SrCu9Si4 (I4/mcm): theory against experiment

### Volume
| source | value | notes |
|---|---|---|
| DFT-r2SCAN | 13.47 Å³/atom | calculated |
| lab | 13.78 Å³/atom | diffraction |